Computed values

DFT-HSE06 predicts that Sr2CdO3 (Immm) has a mean atomic volume of 15.7 A^3/atom.
In experiments on MgSe (zinc blende, F-43m), the band gap is 4.05 eV (300 K). PBE0 predicts that NiAs-type MgSe has a calculated direct gap E_g,dir of 4.035 eV.
HSEsol predicts that AlPdPtMg (F4̄3m, #216) has a C44 of 82.21 GPa and a ν_VRH of 0.401.
DFT-PBEsol predicts that LaAlGe (I41md) (on the lattice of LaNiGe) has a frequency of the lowest Γ-point optical mode (negative values denote imaginary frequencies) of 90.41 cm⁻¹.
r2SCAN+D3(BJ) gives AlSeCl₇ (P1, #1) (P = 6 GPa) an a-axis length of 5.840 Å, a cell length b of 7.610 Å, a c-axis length of 8.965 Å, a density of 3.049 g/cm^3, a mean nearest-neighbour distance of 2.129 Å and a shortest bond length from Se to its first coordination sphere of 2.144 Å.
WC gives WO₃ (P2₁/c, #14) (+2.4% [001]/[010] shear strain) an energy difference ΔE with respect to the unstrained lattice of 0.829 meV/atom and a shearing stress (τ) of 0.790 GPa.
SCAN+rVV10 gives PtCs₂P₂ (Cmcm, #63) a mean atomic volume of 31.3 A^3/atom.
DFT-r2SCAN predicts that InIr₂Sc (Fm3̄m, #225) has a mean atomic volume of 16.5 A^3/atom.
DFT-PBEsol gives NbGe₂ (I4/mmm, #139) (in the VGe₂ lattice) (remark: without LO-TO splitting) a highest Γ-point phonon frequency of 257 cm⁻¹.
HISS predicts that Ge (Ia3̄, #206) has a DOS within ~0.4 eV of E_F of 0.073 states/eV per atom and a Γ-point frequency of the computational cell's topmost phonon branch of 271.4 cm⁻¹.
DFT-r2SCAN gives Al₅Mg (P6̄2m, #189) (in the MgGa₅ lattice) (remark: doubtful) a DOS within ~0.2 eV of E_F of 0.412 states/eV per atom.
DFT-HSE06 gives Hf₃C₂N (P3̄m1, #164) a bulk modulus K of 258 GPa.
SG4 predicts that Y3InO (Pm-3m) has a ν_VRH of 0.249, a longitudinal wave velocity of the polycrystalline aggregate of 5.039 km s⁻¹, a transverse wave speed c_T in a polycrystalline solid of 2.911 km s⁻¹ and a θ_D from elastic constants of 348.2 K.
SevenNet-0 (machine-learned potential) predicts that Bi₂LuNaO₆ (R3, #146) has a C44 of 36.36 GPa, a ν_VRH of 0.309, a longitudinal wave velocity of the polycrystalline aggregate of 4.090 km s⁻¹, a transverse wave speed c_T in a polycrystalline solid of 2.151 km s⁻¹ and a θ_D from elastic constants of 289.6 K.
DFT-r2SCAN predicts that SnNi₂Au (P4/mmm, #123) has a DOS within ~0.2 eV of E_F of 0.567 states/eV per atom, a mean carrier speed at the Fermi energy of 3.950 10⁵ m/s, an orientationally averaged unscreened plasma frequency of 4.503 eV, a free-carrier plasma energy in the ab plane of 4.795 eV, a c-axis Drude plasma frequency of 3.854 eV and a (ρλ)_avg over directions of 11.90 10⁻¹⁶ Ω m².
Measurements on V2CuO6 (P-1) find an ordered moment of 0.72 μB (for Cu, assuming one of two possible magnetic structures, extrapolated to 0 K, by neutron diffraction, on a powder). rev-vdW-DF2+U gives V₂CuO₆ (P1̄, #2) (ε_[001] = +0.5%, uniaxial) a largest atomic spin magnetic moment of 0.750 Bohr magnetons.
rev-vdW-DF2 gives ZnTaGe₂ (P4/mmm, #123) a formation energy of 0.10 eV/atom.
DFT-HSE06 predicts that BeCd₄Se₂Te₃ (Imm2, #44) (remark: without LO-TO splitting) has a highest Γ-point phonon frequency of 441 cm⁻¹.
DFT-PBEsol predicts that Cu₂GeS₂Se (Imm2, #44) (under biaxial strain of +1% in the (001) plane) has a mean atomic volume of 19.1 A^3/atom.
DFT-r2SCAN predicts that GeTe₂ (Fdd2, #43) has an a-axis length of 13.58 Å, a cell length b of 25.95 Å, a c-axis length of 7.813 Å, a density of 4.746 g/cm^3, a mean nearest-neighbour distance of 2.595 Å and a shortest bond length from Ge to its first coordination sphere of 2.588 Å.
DFT (LDA) predicts that PbBaSO₆ (P312, #149) has a calculated band gap of 1.46 eV.
DFT-HSE06 gives SnTi₂PbO₆ (Amm2, #38) (remark: doubtful: it includes the strain energy of another functional's geometry) a formation energy of -2.41 eV/atom.
DFT-PBEsol predicts that AgKH₂F₄ (I422, #97) has an ε_s of 13.1.
DFT-PBEsol predicts that ordered PbGe₀.₅Si₄.₅ (P3m1, #156) has a mean atomic volume of 22.8 A^3/atom.